First-principles data

LaLuO3 (P2/c), 2 + 2 superlattice by HSE → E_f -3.54 eV per atom
hexagonal tantalum ditelluride (No. 187) by HSE06+D3(BJ) (remark: doubtful: it includes the strain energy of another functional's geometry) → E_f -0.40 eV per atom
hexagonal Nb2Ta2AlGa (No. 187), (1+1) SL by SevenNet-0 (machine-learned potential) → Voigt–Reuss–Hill shear modulus 24.46 GPa, VRH Young's modulus 69.95 GPa, Γ-point frequency of the computational cell's topmost phonon branch 306.9 cm⁻¹, Voigt-Reuss-Hill Poisson ratio ν_VRH 0.430, longitudinal sound speed in the polycrystalline material 4.395 km/s, transverse elastic wave velocity in the polycrystal 1.539 km/s
SnS2 (I-42d) by GGA-PBEsol → electron effective mass m* 0.29 m₀
trigonal vanadium diselenide (No. 164) by MGGAC → average DOS within approximately ±0.4 eV of the Fermi level 0.502 states/eV per atom, spin polarization near the Fermi level 75.33 %, maximum site-projected spin moment 1.364 μB
cubic aluminium niobate (No. 227) by HSE → calculated band-gap energy 6.14 eV
Fe2CoGa (F-43m) by r²SCAN → average volume per atom 11.7 Å3/atom [experiment: Fe2CoGa (Fm-3m): volume 11.99 Å³/atom (diffraction)]
chromium sulfide chloride, sheet, bilayer, one layer rotated by 180°, Cl directly above Cr by r2SCAN+rVV10+SOC → calculated band-gap energy 1.34 eV
monoclinic HfZrSSe3 (No. 6) by r2SCAN0 → absorption edge at α = 10 μm⁻¹ 2.970 eV, reflectance (589 nm) 26.91 %, n(589 nm) 3.156, extinction coefficient at 589 nm 0.000, n(193 nm) 2.743, extinction coefficient at 193 nm 1.684
orthorhombic MgAsP (No. 24), (1+1) SL by SG4 → bulk modulus K 41 GPa
orthorhombic Ti4Cu3Ni3 (No. 67), (2+2) SL by HSEsol → average DOS within approximately ±0.4 eV of the Fermi level 0.481 states/eV per atom
trigonal ScTiCuAl3 (No. 156), (1+1) SL by HSE → average DOS within approximately ±0.4 eV of the Fermi level 0.396 states/eV per atom
trigonal Ag2SnP2 (No. 164) by GGA-PBEsol → calculated band-gap energy 0.00 eV
monoclinic Ba2AgIrS4 (No. 12), (1+1) SL by TM (remark: doubtful: it includes the strain energy of another functional's geometry) → E_f -1.07 eV per atom
GaPO4 (I-4) by RPA@r2SCAN → E_f -2.28 eV per atom [experiment: GaPO4 (trigonal, P3121): formation enthalpy -1413 kJ/mol]
cubic Sc2IrNi (No. 225) by r²SCAN → average volume per atom 16.2 Å3/atom
tetragonal PtAu5 (No. 123) by r²SCAN → E_f 0.01 eV per atom
tetragonal Ba2Sr2SbBiO (No. 107), (1+1) SL by r²SCAN → electron effective mass m* 0.26 m₀
Ti2Nb2MoCo3 (P4/mmm), 4 + 4 superlattice by GGA-PBEsol → average DOS within approximately ±0.4 eV of the Fermi level 1.028 states/eV per atom, spin polarization near the Fermi level 2.33 %, maximum site-projected spin moment 1.366 μB
tetragonal TaTiCo6 (No. 129), (2+2) SL by r²SCAN (remark: doubtful) → average DOS within approximately ±0.4 eV of the Fermi level 0.796 states/eV per atom, spin polarization near the Fermi level -64.97 %, maximum site-projected spin moment 1.540 μB
tetragonal Hf4GaGe (No. 127), (2+2) SL by PET-MAD-S 1.6 (machine-learned potential) → average volume per atom 19.3 Å3/atom
HfTiInGa (P4mm) by HSE12s+SOC → average volume per atom 18.6 Å3/atom
monoclinic NaLiTi2S4 (No. 11), (2+2) SL by HISS → average DOS within approximately ±0.4 eV of the Fermi level 0.252 states/eV per atom
hexagonal yttrium indium oxide (No. 194) by DFT-LDA → calculated band-gap energy 2.02 eV [experiment: YInO3 (P63cm): band gap 3.8 eV (powder, diffuse reflectance edge)]
Hg5ZnSeSTe4 (P3m1), 1 + 1 superlattice by SCAN (remark: doubtful: it includes the strain energy of another functional's geometry) → E_f -0.21 eV per atom
PtAu3 (R-3m) by AM05 → average DOS within approximately ±0.4 eV of the Fermi level 0.402 states/eV per atom
monoclinic BaSrMg2O8 (No. 5), (1+1) SL by HSE → mass per unit volume 4.313 g/cm³, avg. NN distance rNN 1.756 Å, lattice parameter a 6.546 Å, unit-cell parameter b 3.884 Å, c 12.17 Å, conventional-cell β 92.45 deg
rhombohedral CsRbKCu3AsP (No. 160), (1+1) SL by HSE → calculated band-gap energy 2.08 eV
ZrGaSn2 (I4/mmm) by r²SCAN → calculated band-gap energy 0.00 eV
MnNbCo4 (F-43m), 1 + 1 superlattice by OFR2 → average DOS within approximately ±0.4 eV of the Fermi level 1.069 states/eV per atom, spin polarization near the Fermi level -50.79 %, maximum site-projected spin moment 3.485 μB
tetragonal ordered Sc0.5In0.5N (No. 115), (1+1) SL by DFT-LDA → average volume per atom 14.4 Å3/atom
orthorhombic ordered Ba0.5Ca0.5Ag2 (No. 47), (1+1) SL by HSE → average DOS within approximately ±0.4 eV of the Fermi level 0.321 states/eV per atom